Computed values

Calculations on Ge2Pt2Th (P4/nmm) (under biaxial strain of -1% in the (001) plane) with r2SCAN yield a unit cell dimension a of 4.344 Å, a c of 10.03 Å, a crystallographic density D_x of 13.47 g/cm³, an average nearest-neighbour interatomic distance of 2.645 Å, a shortest Pt–X distance (X in the first shell) of 2.455 Å and a longest Pt–neighbour distance in the first coordination sphere of 2.546 Å.
With PBEsol, we obtain for HgS2Te2Zn3 (P3m1) (under biaxial strain of -2% in the (0001) plane) a unit cell dimension a of 4.050 Å, a c of 27.50 Å, a crystallographic density D_x of 6.088 g/cm³, an average nearest-neighbour interatomic distance of 2.435 Å, a shortest Te–X distance (X in the first shell) of 2.561 Å and a longest Te–neighbour distance in the first coordination sphere of 2.768 Å.
When FeSb2S4 (orthorhombic berthierite, Pnma) is measured, a = 11.385, b = 3.765, c = 14.147 Å (Pnma setting, powder XRD, on the paper's own axes). When unstrained FeSb2S4 (berthierite, Pnma) is measured, the density is 4.64 g/cm³. With r2SCAN, we obtain for berthierite (FeSb2S4) (Pnma) (-1.6% uniaxial strain along [100]) (remark: doubtful) a unit cell dimension a of 11.13 Å, a lattice constant b of 3.656 Å, a c of 13.93 Å, a crystallographic density D_x of 5.009 g/cm³, an average nearest-neighbour interatomic distance of 2.363 Å and a shortest S–X distance (X in the first shell) of 2.247 Å.
With PBE, we obtain for Mn3OsSi3 (Pnma) a unit cell dimension a of 10.67 Å, a lattice constant b of 3.622 Å and a c of 9.839 Å.
With PBE+D3(BJ), we obtain for AlB5N6 (P-6m2) a unit cell dimension a of 2.641 Å, a c of 20.30 Å, a crystallographic density D_x of 2.236 g/cm³ and an average nearest-neighbour interatomic distance of 1.525 Å.
Calculations on CeNO4 (Cmcm) (+1.5% strain applied along the [100] axis) with PBE yield a unit cell dimension a of 5.365 Å, a lattice constant b of 9.091 Å, a c of 8.443 Å, a crystallographic density D_x of 3.518 g/cm³, an average nearest-neighbour interatomic distance of 1.567 Å and a shortest N–X distance (X in the first shell) of 1.293 Å.
With PBE+U, we obtain for K3NaCo2F8 (P-3m1) a unit cell dimension a of 6.064 Å and a c of 7.673 Å.
With PBE, we obtain for a sheet of AuHO2 (remark: doubtful) a unit cell dimension a of 3.081 Å.
In experiments on LiInO2 (tetragonal, α-LiFeO2 type, I41/amd) at ambient pressure, a = 4.316, c = 9.347 Å (X-ray diffraction). Calculations on α-LiFeO2-type lithium indium oxide (under 10 GPa pressure) with PBEsol yield a unit cell dimension a of 4.284 Å, a c of 8.720 Å, a crystallographic density D_x of 6.383 g/cm³, an average nearest-neighbour interatomic distance of 2.142 Å, a shortest In–X distance (X in the first shell) of 2.142 Å and a longest In–neighbour distance in the first coordination sphere of 2.152 Å.
With r2SCAN, we obtain for In3GaSe4 (I422) (at 0.5 GPa) a unit cell dimension a of 7.949 Å, a c of 6.772 Å, a crystallographic density D_x of 5.666 g/cm³, an average nearest-neighbour interatomic distance of 2.808 Å and an avg. NN distance at the Se site (2 neighbors) of 2.616 Å.
Calculations on GaIn4Sb5 (R3m) (under 1.5 GPa pressure) with PBE yield a unit cell dimension a of 4.579 Å, a c of 56.12 Å, a crystallographic density D_x of 5.561 g/cm³, an average nearest-neighbour interatomic distance of 2.784 Å, a shortest Sb–X distance (X in the first shell) of 2.672 Å and a longest Sb–neighbour distance in the first coordination sphere of 2.839 Å.
With PBEsol, we obtain for AlGaO6Ti2 (R3) a unit cell dimension a of 5.024 Å, a c of 13.51 Å, a crystallographic density D_x of 4.865 g/cm³, an average nearest-neighbour interatomic distance of 1.920 Å, a shortest O–X distance (X in the first shell) of 1.875 Å and a longest O–neighbour distance in the first coordination sphere of 2.148 Å.
With PBE, we obtain for TiAgAl2 (P4/mmm) (at 4.5 GPa) a unit cell dimension a of 4.070 Å, a c of 3.779 Å, a crystallographic density D_x of 5.562 g/cm³, an average nearest-neighbour interatomic distance of 2.777 Å, a shortest Ti–X distance (X in the first shell) of 2.777 Å and a longest Ti–neighbour distance in the first coordination sphere of 2.878 Å.
Calculations on Ag2Cu2Al (R3m) (+3.6% uniaxial strain along [0001]) with PBEsol yield a unit cell dimension a of 2.757 Å, a c of 33.21 Å, a crystallographic density D_x of 8.430 g/cm³, an average nearest-neighbour interatomic distance of 2.626 Å, a shortest Al–X distance (X in the first shell) of 2.579 Å and a longest Al–neighbour distance in the first coordination sphere of 2.832 Å.
Experimentally, SrO (cubic, Fm-3m) at ambient pressure has a density of 5.1 g/cm³ (298 K). Experimentally, SrO (rock salt, Fm-3m) at ambient pressure has a = 5.14 Å (298 K). With r2SCAN, we obtain for B1 strontium oxide (under 4 GPa pressure) a unit cell dimension a of 5.103 Å, a crystallographic density D_x of 5.181 g/cm³, an average nearest-neighbour interatomic distance of 2.551 Å, a shortest O–X distance (X in the first shell) of 2.551 Å, a longest O–neighbour distance in the first coordination sphere of 2.551 Å and a volume change of -3.830 %.
With PBEsol, we obtain for TaSiC2 (P3m1) (-2.4% uniaxial strain along [0001]) a unit cell dimension a of 3.236 Å, a c of 10.62 Å, a crystallographic density D_x of 8.033 g/cm³, an average nearest-neighbour interatomic distance of 1.943 Å, a shortest C–X distance (X in the first shell) of 1.852 Å and a longest C–neighbour distance in the first coordination sphere of 2.126 Å.
Calculations on ZrNiSi2 (Pmn21) (+1% biaxial strain in the (001) plane) with PBEsol yield a unit cell dimension a of 3.887 Å, a lattice constant b of 5.701 Å, a c of 5.138 Å, a crystallographic density D_x of 6.011 g/cm³, an average nearest-neighbour interatomic distance of 2.456 Å and a shortest Zr–X distance (X in the first shell) of 2.682 Å.
With PBEsol, we obtain for Al2BiP (R-3m) (under biaxial strain of +1.2% in the (0001) plane) a unit cell dimension a of 3.735 Å, a c of 20.57 Å, a crystallographic density D_x of 5.893 g/cm³, an average nearest-neighbour interatomic distance of 2.655 Å, a shortest Bi–X distance (X in the first shell) of 3.001 Å and a longest Bi–neighbour distance in the first coordination sphere of 3.001 Å.
With PBEsol, we obtain for TaNb3N4 (P-6m2) a unit cell dimension a of 5.863 Å, a c of 2.859 Å, a crystallographic density D_x of 10.06 g/cm³, an average nearest-neighbour interatomic distance of 2.206 Å, a shortest N–X distance (X in the first shell) of 2.201 Å and a longest N–neighbour distance in the first coordination sphere of 2.224 Å.
With PBEsol, we obtain for NbSi4TiZr2 (Pmmm) a unit cell dimension a of 3.719 Å, a lattice constant b of 4.569 Å, a c of 7.592 Å, a crystallographic density D_x of 5.606 g/cm³, an average nearest-neighbour interatomic distance of 2.624 Å and a shortest Si–X distance (X in the first shell) of 2.575 Å.
With PBEsol, we obtain for Ga4InN6Y (P3m1) (under biaxial strain of -1% in the (0001) plane) a unit cell dimension a of 3.292 Å, a c of 16.45 Å, a crystallographic density D_x of 6.097 g/cm³, an average nearest-neighbour interatomic distance of 1.976 Å, a shortest Ga–X distance (X in the first shell) of 1.923 Å and a longest Ga–neighbour distance in the first coordination sphere of 2.001 Å.
As measured, TiO2 (Pbcn) has a = 4.531, b = 5.501, c = 4.906 Å (powder, on the paper's own axes). As measured, unstrained TiO2 (columbite TiO2-II, Pbcn) has a density of 4.33 g/cm³. Calculations on TiO2-II (Pbcn) (-0.5% uniaxial strain along [001]) with LDA yield a unit cell dimension a of 4.515 Å, a lattice constant b of 5.451 Å, a c of 4.830 Å, a crystallographic density D_x of 4.463 g/cm³, an average nearest-neighbour interatomic distance of 1.862 Å and a shortest O–X distance (X in the first shell) of 1.862 Å.
Calculations on Pb2NbSnO6 (P4/mmm) (at 12 GPa) with PBEsol yield a unit cell dimension a of 5.638 Å, a c of 3.982 Å, a crystallographic density D_x of 9.472 g/cm³, an average nearest-neighbour interatomic distance of 2.145 Å and an avg. NN distance at the Pb site (12 neighbors) of 2.818 Å.
Calculations on CoNiZn8O10 (Cm) with PBE+U yield a unit cell dimension a of 5.696 Å, a lattice constant b of 3.277 Å, a c of 26.51 Å and an angle between the a and c axes of the conventional cell of 90.70 degrees.
With PBE+U, we obtain for FeI3O9 (P63) a unit cell dimension a of 9.330 Å and a c of 5.438 Å.
When HfSe2 (P-3m1) at ambient pressure is measured, the density is 7.46 g/cm³. With PBE, we obtain for HfSe2 (hafnium diselenide) (P42/nmc) (under 2 GPa pressure) a unit cell dimension a of 4.580 Å, a c of 6.685 Å, a crystallographic density D_x of 7.967 g/cm³ and an average nearest-neighbour interatomic distance of 2.662 Å.
With r2SCAN, we obtain for Al2P7Sc5 (C2/m) (under biaxial strain of -2% in the (010) plane) a unit cell dimension a of 11.56 Å, a lattice constant b of 5.320 Å, a c of 8.092 Å, a crystallographic density D_x of 3.336 g/cm³, an average nearest-neighbour interatomic distance of 2.516 Å and a shortest P–X distance (X in the first shell) of 2.437 Å.
In experiments on GeF2 (P212121), a = 4.682, b = 5.158, c = 8.312 Å (diffraction, on the paper's own axes). In experiments on unstrained GeF2 (orthorhombic, P212121), the density is 3.64 g/cm³ (298 K). Calculations on GeF2 (P212121) (-1% biaxial strain in the (100) plane) with rev-vdW-DF2 yield a unit cell dimension a of 4.641 Å, a lattice constant b of 5.141 Å, a c of 7.878 Å, a crystallographic density D_x of 3.910 g/cm³, an average nearest-neighbour interatomic distance of 1.910 Å and a shortest F–X distance (X in the first shell) of 1.904 Å.
Calculations on PtPdNi2Si4 (Pm) (+2.4% biaxial strain in the (001) plane) with PBE yield a unit cell dimension a of 5.538 Å, a lattice constant b of 3.531 Å, a c of 5.741 Å, a crystallographic density D_x of 7.857 g/cm³, an average nearest-neighbour interatomic distance of 2.348 Å and a shortest Ni–X distance (X in the first shell) of 2.318 Å.
Calculations on HgTe4Zn3 (Amm2) (-2% strain applied along the [010] axis) with PBEsol yield a unit cell dimension a of 4.372 Å, a lattice constant b of 8.568 Å, a c of 12.51 Å, a crystallographic density D_x of 6.430 g/cm³, an average nearest-neighbour interatomic distance of 2.643 Å and a shortest Hg–X distance (X in the first shell) of 2.768 Å.
Experiment gives Ge3IrLa (I4mm) at ambient pressure a = 4.434 Å (single crystal, 300 K, single-crystal X-ray diffraction). With PBE, we obtain for Ge3IrLa (I4mm) (under 2 GPa pressure) a unit cell dimension a of 4.446 Å, a c of 10.11 Å, a crystallographic density D_x of 9.123 g/cm³, an average nearest-neighbour interatomic distance of 2.598 Å, a shortest Ir–X distance (X in the first shell) of 2.409 Å and a longest Ir–neighbour distance in the first coordination sphere of 2.464 Å.
When CsPbBr3 (orthorhombic, Pnma) is measured, the density is 4.87 g/cm³ (300 K). Calculations on CsPbBr3 (cesium lead bromide) (I4/mcm) with LDA yield a unit cell dimension a of 7.940 Å, a c of 11.78 Å, a crystallographic density D_x of 5.184 g/cm³, an average nearest-neighbour interatomic distance of 3.054 Å and a shortest Pb nearest-neighbor distance of 2.923 Å.